DFT results

ZnMn3O6 (P21/c); r²SCAN+U; average volume per atom: 10.1 Å3/atom
CrBiCa2O6 (P21/m, No. 11); r²SCAN+U; average volume per atom: 12.2 Å3/atom
WHoO4Cl (C2/m, No. 12); r²SCAN; average volume per atom: 17.1 Å3/atom
C6H6AgNO3S (P21/c, No. 14); r²SCAN+rVV10; average volume per atom: 10.2 Å3/atom; vs experiment: volume = 10.59 Å³/atom (293 K, diffraction)
HfAgLiTe3 (P21/m, No. 11); r²SCAN+rVV10; average volume per atom: 26.7 Å3/atom
GaNiCuF6 (P-31c, No. 163); r²SCAN+U; average volume per atom: 11.8 Å3/atom
PmBiO2Br2 (P4mm); r²SCAN+rVV10; average volume per atom: 20.4 Å3/atom
Y5AgAu2 (I4/mcm); r²SCAN; average volume per atom: 26.2 Å3/atom